Ge1 Si2 [P3m1] ((11-20) in-plane biaxial strain of -2.4%) was studied in PBEsol, where its lowest zone-center optical phonon frequency (negative if imaginary) equals 65.34 cm^-1.
Within MACE-MPA-0+D3(BJ) (machine-learned potential), Br4 Cu1 Ga1 [P2/m] is found to have a lowest zone-center optical phonon frequency (negative if imaginary) of 43.49 cm^-1.
Within PBEsol, Pt2Al3 [P-3m1] (-2.4% biaxial strain in the (0001) plane) is found to have a lowest zone-center optical phonon frequency (negative if imaginary) of 117.8 cm^-1.
Within PBE, O2 Pb1 Se1 Zr1 [P4/mmm] (at p = 5 GPa) is found to have a lowest zone-center optical phonon frequency (negative if imaginary) of -162.0 cm^-1.
lithium hexafluoroaurate (LiAuF6) [R-3] (biaxially strained by +1.6% in the (0001) plane, cell otherwise fixed) was studied in SevenNet-0 (machine-learned potential), where its lowest zone-center optical phonon frequency (negative if imaginary) equals 79.93 cm^-1.
Within PBEsol, ordered Sc0.5Al0.5N [C2/m] ((001) in-plane biaxial strain of +2%) is found to have a lowest zone-center optical phonon frequency (negative if imaginary) of 152.2 cm^-1, a mean high-frequency relative permittivity of 8.186 and a zero-frequency electronic refractive index (directional average) of 2.861.
In2 N5 Sc2 Y1 [Imm2] ((001) in-plane biaxial strain of +2%) was studied in LDA, where its lowest zone-center optical phonon frequency (negative if imaginary) equals 93.90 cm^-1.
Within SevenNet-l3i5 (machine-learned potential), Ni3 Pd2 Pt1 Si2 [Pm] is found to have a lowest zone-center optical phonon frequency (negative if imaginary) of 89.79 cm^-1.
Within PET-OMAD-S (machine-learned potential), Br2 Cl1 Cu1 Na2 [P3m1] is found to have a lowest zone-center optical phonon frequency (negative if imaginary) of -43.35 cm^-1.
Within GFN1-xTB (tight binding), Al1 B3 N3 P1 [Imm2] is found to have a lowest zone-center optical phonon frequency (negative if imaginary) of -226.1 cm^-1.
ordered AlP0.5Sb0.5 [P-4m2] (in the Al2AsSb lattice) was studied in MACE-MPA-0 (machine-learned potential), where its lowest zone-center optical phonon frequency (negative if imaginary) equals 111.1 cm^-1.
Mg2 O6 Pb1 Zr1 [Fm-3m] was studied in MACE-MPA-0 (machine-learned potential), where its lowest zone-center optical phonon frequency (negative if imaginary) equals -297.2 cm^-1.
ordered AlAs0.5Sb0.5 [R3m] was studied in PBEsol, where its lowest zone-center optical phonon frequency (negative if imaginary) equals 56.35 cm^-1.
C1 Hf1 N2 Nb2 [P-3m1] was studied in PET-OMat-S (machine-learned potential), where its lowest zone-center optical phonon frequency (negative if imaginary) equals 84.60 cm^-1.
Within r²SCAN, ordered Si0.5Sn0.5 [Pmma] is found to have a lowest zone-center optical phonon frequency (negative if imaginary) of 13.58 cm^-1.
Within PBE+D3(BJ), Pt3 S2 Se4 [C2/m] ((001) in-plane biaxial strain of -2.4%) is found to have a lowest zone-center optical phonon frequency (negative if imaginary) of 91.07 cm^-1.
Within PBE, F3 N3 Pb2 Sn2 [Pmmm] is found to have a lowest zone-center optical phonon frequency (negative if imaginary) of -241.7 cm^-1.
Al1 C1 N1 Zr1 [P4/mmm] ((001) in-plane biaxial strain of +0.75%) was studied in PBE, where its lowest zone-center optical phonon frequency (negative if imaginary) equals 76.53 cm^-1.
Within PBEsol, nickel diarsenide (NiAs2) [Fm-3m] (+1.5% strain along the [110] axis, no transverse cell relaxation) is found to have a lowest zone-center optical phonon frequency (negative if imaginary) of 161.7 cm^-1.
hafnium(IV) telluride (HfTe2) [P-3m1] (+2.4% strain along the [0001] axis, no transverse cell relaxation) was studied in PBE+D3(BJ), where its lowest zone-center optical phonon frequency (negative if imaginary) equals 99.78 cm^-1.
When Cl1 Cs1 O3 (R3m) is measured, the refractive index is 1.587 (powder, at 589 nm, in the basal plane, grain immersion in white light). Within PBEsol, Cl1 Cs1 O3 [P21/m] is found to have a lowest zone-center optical phonon frequency (negative if imaginary) of 28.75 cm^-1, a mean high-frequency relative permittivity of 2.318 and a zero-frequency electronic refractive index (directional average) of 1.523.
FeB-type titanium monosilicide [Pnma] was studied in PBE, where its lowest zone-center optical phonon frequency (negative if imaginary) equals 166.8 cm^-1.
Within PET-OMat-S (machine-learned potential), Ge1 Si5 [P3m1] ((0001) in-plane biaxial strain of +2.25%) is found to have a lowest zone-center optical phonon frequency (negative if imaginary) of 88.44 cm^-1.
Within SevenNet-0 (machine-learned potential), Cd2AsCl [P3m1] is found to have a lowest zone-center optical phonon frequency (negative if imaginary) of 36.97 cm^-1.
MoN [P63/mmc] (-0.8% biaxial strain in the (0001) plane) was studied in r²SCAN, where its lowest zone-center optical phonon frequency (negative if imaginary) equals 115.0 cm^-1.
cubic perovskite silver tantalate ((001) in-plane biaxial strain of -1%) was studied in LDA, where its lowest zone-center optical phonon frequency (negative if imaginary) equals -78.46 cm^-1.
Ge3 N8 Si1 Sn2 [Pm] was studied in PET-OMat-S (machine-learned potential), where its lowest zone-center optical phonon frequency (negative if imaginary) equals 83.53 cm^-1.
Pb1 Si1 Sn2 [P21/m] was studied in PBEsol, where its lowest zone-center optical phonon frequency (negative if imaginary) equals 22.54 cm^-1.
A sheet of SrPbPBr was studied in PBEsol, where its lowest zone-center optical phonon frequency (negative if imaginary) equals 58.58 cm^-1.
tellurium-I ((0001) in-plane biaxial strain of +2.4%) was studied in r2SCAN+D3(BJ)-ATM, where its lowest zone-center optical phonon frequency (negative if imaginary) equals 84.15 cm^-1.
Within PBEsol, Ni1 Pd1 [P4/nmm] is found to have a lowest zone-center optical phonon frequency (negative if imaginary) of 118.9 cm^-1.
Within PBEsol, Cd3 Mg1 O6 Zn2 [P31m] is found to have a lowest zone-center optical phonon frequency (negative if imaginary) of 68.88 cm^-1.